{"formula": "tetragonal lead copper zinc oxide Pb2CuZnO4", "sg": "P4/mmm", "xc": "LDA", "volume [Å³ per atom]": 15}
{"formula": "orthorhombic Gd-Pd compound GdPd", "sg": "Cmcm", "case": "uniaxial strain ε = -0.5% along [010]", "measured": "unstrained GdPd (Cmcm): volume = 22.41 Å³/atom (diffraction)", "xc": "PET-OMat-S (machine-learned potential)", "volume [Å³ per atom]": 23}
{"formula": "tetragonal dihafnium nitride", "sg": "P4_2/mnm", "case": "(001) biaxial strain, ε = +3.6%", "xc": "SevenNet-l3i5 (machine-learned potential)", "volume [Å³ per atom]": 16}
{"formula": "PbSbVO5", "sg": "P-1", "xc": "PBE+U", "volume [Å³ per atom]": 17}